{"formula": "W2Mo2S5Te3", "sg": "P3m1", "case": "-1.6% uniaxial strain along [11-20]", "xc": "r2SCAN+D3(BJ)", "energy relative to the unstrained structure [meV/atom]": 3.331, "uniaxial tensile stress (negative in compression) [GPa]": -3.251}
{"formula": "MgY3Rh3Zn2", "sg": "Amm2", "xc": "PET-MAD-S 1.6 (machine-learned potential)", "V/N [Å³ per atom]": 19.3}
{"formula": "Pt2PdNi4", "sg": "C2/m", "case": "opposite spins on successive (010) layers", "xc": "PBEsol", "remark": "doubtful: a label or description may not fit the structure that was computed", "density ρ [g cm⁻³]": 13.98, "average nearest-neighbor distance ⟨dNN⟩ [angstrom]": 2.504}
{"formula": "InAl3BP5", "sg": "R3m", "xc": "LDA", "calculated direct band gap [eV]": 0.308}
{"formula": "Y3RuTl3Ge2", "sg": "P-62m", "xc": "PET-MAD-S 1.6 (machine-learned potential)", "V/N [Å³ per atom]": 22.9}
{"formula": "W3Mo2Ru3", "sg": "Pm", "case": "under 20 GPa", "xc": "r²SCAN", "electronic DOS in a window of about ±0.2 eV centered on the Fermi energy [states/eV per atom]": 0.893}
{"formula": "dipotassium oxide", "sg": "Pnma", "xc": "BEEF-vdW", "V/N [Å³ per atom]": 22.0, "experiment": "K2O (Fm-3m): volume 22.22 Å³/atom (diffraction)"}
{"formula": "ScPd2Ga4", "sg": "R-3m", "case": "uniaxial strain ε = +2% along [11-20]", "xc": "vdW-DF-C09", "electronic DOS in a window of about ±0.2 eV centered on the Fermi energy [states/eV per atom]": 0.356}
{"formula": "Ba2PdTe", "sg": "R-3m", "xc": "PBEsol", "electron band mass [m0]": 0.25}
{"formula": "EuHg", "sg": "R-3m", "xc": "PET-OMat-S (machine-learned potential)", "remark": "doubtful: it relaxed to a cell whose proportions differ from the given one's by over 8%", "modulus of rigidity (Hill average) [GPa]": 9.14, "polycrystalline Young's modulus (Hill) [GPa]": 24.69, "maximum zone-centre vibrational frequency of the computational cell [cm⁻¹]": 86.45, "energy per atom referenced to the CsCl-type structure [meV/atom]": 153.6, "Poisson's ratio (Voigt–Reuss–Hill average)": 0.350, "polycrystalline longitudinal sound velocity [km s⁻¹]": 2.170}
{"formula": "Ni5CuP", "sg": "P4/mmm", "xc": "HSE06", "calculated bandgap energy [eV]": 0.00}
{"formula": "PtCoGeSi", "sg": "Pm", "xc": "SCAN", "calculated bandgap energy [eV]": 0.00}
{"formula": "PtFe15", "sg": "Pm-3m", "xc": "r²SCAN", "formation energy [eV/atom]": -0.07}
{"formula": "Ga3AlNSb3", "sg": "R3m", "xc": "LAK", "V/N [Å³ per atom]": 26.2}
{"formula": "ZrMo3", "sg": "Fm-3m", "xc": "PBEsol", "electronic DOS in a window of about ±0.2 eV centered on the Fermi energy [states/eV per atom]": 0.782, "⟨vF⟩ [10⁵ m/s]": 6.281, "modulus of rigidity (Hill average) [GPa]": 75.08, "polycrystalline Young's modulus (Hill) [GPa]": 202.3, "stiffness matrix element C11 [GPa]": 373.1, "stiffness matrix element C12 [GPa]": 144.2}
{"formula": "Zr3TaV8", "sg": "R3m", "xc": "HSE06", "V/N [Å³ per atom]": 15.9}
{"formula": "Si7C", "sg": "Pm", "case": "+2% biaxial strain in the (100) plane", "xc": "r²SCAN", "V/N [Å³ per atom]": 17.9}
{"formula": "VMo5N3", "sg": "P3m1", "xc": "PET-OMAD-S (machine-learned potential)", "stiffness matrix element C44 [GPa]": 128.1, "Poisson's ratio (Voigt–Reuss–Hill average)": 0.315, "polycrystalline longitudinal sound velocity [km s⁻¹]": 7.176, "transverse wave speed cT in a polycrystalline solid [km s⁻¹]": 3.731, "Debye temperature derived from elastic moduli [K]": 552.2}
{"formula": "ZrGeO4", "sg": "C2/m", "xc": "r²SCAN", "density ρ [g cm⁻³]": 4.840, "average nearest-neighbor distance ⟨dNN⟩ [angstrom]": 1.841, "a-axis length [angstrom]": 12.19, "unit-cell edge length b [angstrom]": 3.857, "length of lattice vector c [angstrom]": 7.165, "interaxial angle β in the conventional cell [degrees]": 111.8}
{"formula": "Ti3CoPt2Si3", "sg": "P3m1", "case": "-1% equibiaxial strain in (0001)", "xc": "r²SCAN", "lattice strain Δd/d0 of the (0001) planes [%]": 1.071}
{"formula": "CdNbO3", "sg": "R-3m", "case": "lattice parameters set to CuNbO3 values", "xc": "PBEsol", "remark": "doubtful: a control may not isolate what it is meant to, or may not be quite as described", "reflectance R at λ = 589 nm [%]": 23.21, "index of refraction at 589 nm": 2.580, "imaginary refractive index (589 nm)": 0.789, "index of refraction at 193 nm": 2.312, "imaginary refractive index (193 nm)": 1.957}
{"formula": "MnCoFe2", "sg": "P4/mmm", "case": "+1.5% uniaxial strain along [001]", "xc": "LDA", "calculated bandgap energy [eV]": 0.00}
{"formula": "CuHg2AlSe4", "sg": "Cm", "case": "+2% uniaxial deformation along [001], cell otherwise fixed", "xc": "WC", "remark": "doubtful: the gap is so narrow that the bands may be crossed or inverted", "calculated bandgap energy [eV]": 0.11}
{"formula": "TaNb3C4", "sg": "P21/m", "case": "under 3 GPa", "xc": "r²SCAN", "V/N [Å³ per atom]": 11.1}